## AsB3N4 in P-43m
GFN1-xTB (tight binding) results
mean atomic volume: 8.2 A^3/atom

## Ni2CaP2 in I4/mmm, tetragonal
r2SCAN results
mean atomic volume: 14.1 A^3/atom

## MoSi2-type PdTi2 in I4/mmm, tetragonal, (001) plane strained biaxially by -1.5%
MACE-MPA-0 (machine-learned potential) results
mean atomic volume: 15.8 A^3/atom
experimental value: unstrained PdTi2 (I4/mmm): volume = 16.00 Å³/atom (diffraction)

## AlBAs2 in P-4m2, tetragonal, external pressure of 2 GPa
PET-OMat-S (machine-learned potential) results
mean atomic volume: 18.2 A^3/atom

## CuIrW2 in Pmm2, orthorhombic
r2SCAN results
mean atomic volume: 14.4 A^3/atom

## B2 AlCo, ε_[110] = +1.5%, uniaxial
PBE results
mean atomic volume: 11.6 A^3/atom

## rock-salt LaSb
PET-OMAD-S (machine-learned potential) results
mean atomic volume: 34.1 A^3/atom
experimental value: volume = 34.17 Å³/atom (diffraction)

## Pb in Im-3m, cubic
LDA results
mean atomic volume: 28.6 A^3/atom
experimental value: Pb (Fm-3m): volume = 30.32 Å³/atom (diffraction)

## Al3Cu in P4/mmm, tetragonal
PBEsol results
mean atomic volume: 14.7 A^3/atom

## Ca2SrNSb in P4/mmm, tetragonal
PBE results
mean atomic volume: 24.8 A^3/atom

## B3N2As in I-4m2, tetragonal, (001) plane strained biaxially by -1.6%
GFN1-xTB (tight binding) results
mean atomic volume: 8.1 A^3/atom

## AuPt in R-3m, rhombohedral
r2SCAN results
mean atomic volume: 16.3 A^3/atom

## hcp Mg in P63/mmc, hexagonal
PBE+D3 results
mean atomic volume: 22.0 A^3/atom
experimental value: volume = 23.24 Å³/atom (diffraction)

## CrB-type CaSi
r2SCAN results
mean atomic volume: 23.7 A^3/atom
experimental value: volume = 24.22 Å³/atom (diffraction)

## VTa2TiC4 in P4/mmm, tetragonal
r2SCAN results
mean atomic volume: 10.4 A^3/atom

## θ-TaN, ε_[0001] = +4.5%, uniaxial
PET-MAD-S 1.6 (machine-learned potential) results
mean atomic volume: 11.1 A^3/atom
experimental value: unstrained TaN (P-6m2): volume = 10.78 Å³/atom (diffraction)

## CaPb3Te4 in Pm-3m
PET-OMAD-S (machine-learned potential) results
mean atomic volume: 33.0 A^3/atom

## AlRhCuNb in P4mm, tetragonal
PET-OMat-S (machine-learned potential) results
mean atomic volume: 14.5 A^3/atom

## PtRb2C2 in P-3m1, trigonal
PBE results
mean atomic volume: 27.2 A^3/atom
experimental value: volume = 26.08 Å³/atom (diffraction)

## zinc-blende BP in F-43m, cubic
PBEsol results
mean atomic volume: 11.5 A^3/atom
experimental value: volume = 11.77 Å³/atom (diffraction)

## AlB2-type HfB2 in P6/mmm, hexagonal, external pressure of 10 GPa
r2SCAN results
mean atomic volume: 9.5 A^3/atom
experimental value: HfB2 (P6/mmm) at ambient pressure: volume = 9.90 Å³/atom (diffraction)

## NbTaC in P3m1, trigonal
rVV10 results
mean atomic volume: 14.4 A^3/atom

## In2LiGe in Fm-3m, cubic
PET-MAD-S 1.6 (machine-learned potential) results
mean atomic volume: 21.8 A^3/atom

## ordered In0.5Al0.5P0.5As0.5 in Pmm2, orthorhombic, (001) plane strained biaxially by -1.5%
RPBE results
mean atomic volume: 25.1 A^3/atom

## TaSi2C3 in I-4m2, tetragonal
LDA results
mean atomic volume: 11.4 A^3/atom

## Pd3Ir in Pm-3m, cubic
PBE results
mean atomic volume: 15.0 A^3/atom

## Au
PBEsol results
mean atomic volume: 17.0 A^3/atom
experimental value: volume = 16.88 Å³/atom (293 K, diffraction)

## alpha-CsCl in Pm-3m, at 4.5 GPa
PBEsol results
mean atomic volume: 28.8 A^3/atom
experimental value: CsCl (Pm-3m) at ambient pressure: volume = 34.84 Å³/atom (diffraction)

## B2 AlRh in Pm-3m, cubic, external pressure of 4.5 GPa
AM05 results
mean atomic volume: 12.8 A^3/atom

## hexagonal close-packed Re
PET-MAD-S 1.6 (machine-learned potential) results
mean atomic volume: 14.7 A^3/atom
experimental value: volume = 14.71 Å³/atom (diffraction)

## 3R-WS2
r2SCAN+rVV10 results
mean atomic volume: 18.1 A^3/atom
experimental value: volume = 17.74 Å³/atom (diffraction)

## half-Heusler MgLiP
optB88-vdW results
mean atomic volume: 18.2 A^3/atom